Calculated properties

RhPt (R-3m), -0.8% biaxial strain in the (0001) plane
functional: PBEsol
unit cell dimension a: 2.706 Å
cell parameter along the c axis: 13.37 Å
mass per unit volume: 17.51 g/cm3
mean NN distance: 2.706 Å
minimum distance from Rh to its nearest neighbors: 2.706 Å
maximum first-shell Rh–neighbour separation r$_{max}$: 2.721 Å

anatase TiO$_{2}$, +3% (001) biaxial strain
functional: PBEsol
unit cell dimension a: 3.886 Å
cell parameter along the c axis: 9.189 Å
mass per unit volume: 3.822 g/cm3
mean NN distance: 1.954 Å
minimum distance from O to its nearest neighbors: 1.954 Å
maximum first-shell O–neighbour separation r$_{max}$: 1.973 Å
measured: unstrained TiO2 (anatase, I41/amd): a = 3.782, c = 9.502 Å (single crystal, diffraction), density 3.9 g/cm³ (theoretical density)

trigonal Sc$_{2}$Ge$_{2}$Te$_{5}$ (P$\bar{3}$m1), at 2 gigapascals
functional: rev-vdW-DF2
unit cell dimension a: 4.111 Å
cell parameter along the c axis: 16.74 Å
mass per unit volume: 5.920 g/cm3
mean NN distance: 2.887 Å
minimum distance from Sc to its nearest neighbors: 2.823 Å
maximum first-shell Sc–neighbour separation r$_{max}$: 3.025 Å

kesterite Cu$_{2}$ZnGeSe$_{4}$, -2.25% (001) biaxial strain
functional: PBEsol
unit cell dimension a: 5.446 Å
cell parameter along the c axis: 11.38 Å
mass per unit volume: 5.713 g/cm3
mean NN distance: 2.380 Å
minimum distance from Se to its nearest neighbors: 2.365 Å
maximum first-shell Se–neighbour separation r$_{max}$: 2.427 Å
measured: unstrained Cu2ZnGeSe4 (stannite, I-42m): density 5.52 g/cm³ (X-ray); unstrained Cu2ZnGeSe4 (I-4): a = 5.61 Å (X-ray diffraction)

orthorhombic Fe$_{3}$TlSn (Pnma)
functional: PBE
unit cell dimension a: 7.317 Å
b-axis length: 5.382 Å
cell parameter along the c axis: 8.424 Å

hexagonal RbI (P6$_{3}$/mmc), optimized at 1 GPa from an initial P63/mmc cell
functional: PBE
unit cell dimension a: 5.004 Å
cell parameter along the c axis: 8.897 Å
mass per unit volume: 3.656 g/cm3
mean NN distance: 3.646 Å
min. NN distance for Rb: 3.646 Å
measured: RbI (Fm-3m) at ambient pressure: density 3.585 g/cm³ (single crystal, 220 K)

triclinic SnGeSeS$_{3}$ (P1), ε_[001] = -0.5%, uniaxial
functional: PBEsol
unit cell dimension a: 5.696 Å
b-axis length: 5.799 Å
cell parameter along the c axis: 6.198 Å
mass per unit volume: 3.866 g/cm3
mean NN distance: 2.286 Å
minimum distance from Sn to its nearest neighbors: 2.421 Å

tetragonal Cd$_{2}$SeTe (P$\bar{4}$m2)
functional: PBE
unit cell dimension a: 4.543 Å
cell parameter along the c axis: 6.398 Å
mass per unit volume: 5.424 g/cm3
mean NN distance: 2.748 Å